Simulation summary

When Ge2Si5 (C2/m) is calculated with PBE0@PBE, the calculated widest band gap in the vicinity of the Fermi level is 1.737 eV and the calculated E_gap (HOMO-LUMO) is 1.737 eV.

We ran DFT (PBE) on Li₂TaNbO₆ (R3, #146) and found that its Hill shear modulus is 69.68 GPa, its E_VRH is 173.4 GPa, its highest Gamma-point phonon wavenumber of the calculated cell is 871.3 cm^-1, its alloy formation enthalpy from the R3c parent compounds LiNbO₃ and LiTaO₃ is 2.256 meV/atom, its Poisson's ratio (Hill) is 0.244 and its isotropic aggregate V_P is 5.920 km s⁻¹.

We ran rVV10 on a neutral oxygen-site vacancy (site 3 of 5) in K₂TaNbO₆ (Amm2, #38) (30-atom cell) and found that its calculated widest band gap in the vicinity of the Fermi level is 1.902 eV and its calculated E_gap (HOMO-LUMO) is 0.000 eV. As measured, undoped KTa0.5Nb0.5O3 (alloy) has a band gap of 3.6 eV.

When an ordered Si₁.₅Ge₀.₅C(110) slab (C222₁, #20) (13.6 Å film) is calculated with DFT (PBEsol), the E_vac − E_CBM is 4.25 eV.

When a TaMo₄(0001) slab (R-3m, #166) (18.2 Å film) is calculated with DFT (PBEsol), the specific surface energy is 3.27 J m-2.

When Sn₂SiGeO₈ (P1, #1) is calculated with HSE06@PBE, the calculated VBM–CBM gap is 4.54 eV.

When Rb₂ZnNiCl₆ (P-3, #147) is calculated with DFT (PBEsol), the largest local spin magnetic moment μ_spin is 1.417 μ_B.

When a neutral indium-site vacancy in InAlAsSb (R3m, #160) (28-atom cell) is calculated with hybrid DFT (HSE06) (remark: doubtful: the step to a band edge, which was taken from another method's bands, may not hold here), the calculated widest band gap in the vicinity of the Fermi level is 0.478 eV and the calculated E_gap (HOMO-LUMO) is 0.038 eV.

When an InGaPAs(010) slab (Cm, #8) (6.1 Å film) is calculated with DFT (PBEsol), the ionization potential (IP) is 5.14 eV.

We ran PBE+D3(BJ) on an ordered AlP₀.₅As₀.₅(11-20) slab (R3m, #160) (7.9 Å film) (remark: doubtful: it includes the strain energy of another functional's geometry) and found that its specific surface energy is 1.08 J m-2.

When a (100) thin film of RhGe (about 9 Å thick) is calculated with DFT (PBEsol), the electronic DOS in a window of about ±0.2 eV centered on the Fermi energy is 0.677 states/eV per atom.

When a chlorine atom occupying a selenium lattice site (next to 3 Mo) in WMoS₂Se₂ (P3m1, #156) (1 in 8) is calculated with PBE+D3(BJ) (remark: doubtful), the total spin moment m_s of the cell is 0.161 μ_B and the largest local spin magnetic moment μ_spin is 0.045 μ_B.

When Hf₂ZrCN₂ (Imm2, #44) is calculated with PET-OMAD-S (machine-learned potential), the volume is 11.8 Å3/atom.

We ran PW91 on a 2D slab of VSnS₄ (C2/m, #12) (1 layer) and found that its calculated VBM–CBM gap is 0.00 eV.

We ran r2SCAN+D3(BJ) on HfSn₂S₅Se (Cm, #8) and found that its average layer spacing d_avg is 6.015 Å.

When TiSi2-type TiGe₂ is calculated with DFT (PBEsol), the volume is 15.5 Å3/atom. Measurements on it find a volume of 15.97 Å³/atom (diffraction).